Co2Te3O8 [C2/c] by HSE06 → electronic dielectric constant 4.01, refractive index (RI) 2.00, double refraction 0.211, optical reflectivity at photon energies below E$_{g}$ 0.112, optical polarizability 22.9 Å³ per formula unit
monoclinic Sr$_{3}$CaHf$_{4}$O$_{12}$ [Pm, no. 6] by r2SCAN → electronic dielectric constant 4.08, ionic contribution to the dielectric constant 25.6, refractive index (RI) 2.02, double refraction 0.012, optical reflectivity at photon energies below E$_{g}$ 0.114, optical polarizability 32.5 Å³ per formula unit
trigonal C$_{7}$H$_{8}$MnO$_{7}$ [P3$_{2}$21, no. 154] by HSE06 → electronic dielectric constant 2.54, refractive index (RI) 1.59, double refraction 0.036, optical reflectivity at photon energies below E$_{g}$ 0.052, optical polarizability 20.4 Å³ per formula unit
triclinic ZnIn$_{2}$Te$_{2}$Se$_{2}$ [P1, no. 1] by HSE06 → electronic dielectric constant 7.48, refractive index (RI) 2.73, double refraction 0.088, optical reflectivity at photon energies below E$_{g}$ 0.216, optical polarizability 34.4 Å³ per formula unit
cubic indium oxide by r2SCAN → electronic dielectric constant 4.32, ionic contribution to the dielectric constant 6.22, refractive index (RI) 2.08, double refraction 0.000, optical reflectivity at photon energies below E$_{g}$ 0.123, optical polarizability 8.22 Å³ per formula unit [observed: electronic permittivity 3.95, refractive index 1.958]
monoclinic Sr$_{2}$LaMoO$_{6}$ [C2/m, no. 12] by r²SCAN+U and HSE06 → electronic dielectric constant 4.36, refractive index (RI) 2.09, double refraction 0.030, optical reflectivity at photon energies below E$_{g}$ 0.124, optical polarizability 19.0 Å³ per formula unit, maximum polar LO phonon wavenumber 718 cm-1
orthorhombic BaCaZnSe$_{3}$ [Cmcm, no. 63] by HSE06 → electronic dielectric constant 5.34, refractive index (RI) 2.31, double refraction 0.069, optical reflectivity at photon energies below E$_{g}$ 0.157, optical polarizability 22.9 Å³ per formula unit
cubic potassium tantalate [Pm$\bar{3}$m, no. 221] by HSE06 → electronic dielectric constant 4.53, refractive index (RI) 2.13, double refraction 0.000, optical reflectivity at photon energies below E$_{g}$ 0.130, optical polarizability 8.20 Å³ per formula unit [observed: electronic permittivity 4.592, refractive index 2.24 (cubic perovskite, at 633 nm, 298 K)]
scheelite-type sodium periodate by r2SCAN → electronic dielectric constant 2.98, ionic contribution to the dielectric constant 5.14, refractive index (RI) 1.73, double refraction 0.048, optical reflectivity at photon energies below E$_{g}$ 0.071, optical polarizability 7.95 Å³ per formula unit [observed: refractive index 1.743 (powder, at 589 nm, along c, grain immersion in white light)]
distorted infinite-layer CaFeO$_{2}$ by HSE06 → electronic dielectric constant 4.43, refractive index (RI) 2.10, double refraction 0.081, optical reflectivity at photon energies below E$_{g}$ 0.127, optical polarizability 6.53 Å³ per formula unit
Y3FeAlS7 [P63] by HSE06 → electronic dielectric constant 6.31, refractive index (RI) 2.51, double refraction 0.030, optical reflectivity at photon energies below E$_{g}$ 0.185, optical polarizability 37.6 Å³ per formula unit
monoclinic Pb$_{2}$HgO$_{2}$Cl$_{2}$ [C2/m, no. 12] by HSE06 → electronic dielectric constant 4.72, refractive index (RI) 2.17, double refraction 0.058, optical reflectivity at photon energies below E$_{g}$ 0.137, optical polarizability 19.9 Å³ per formula unit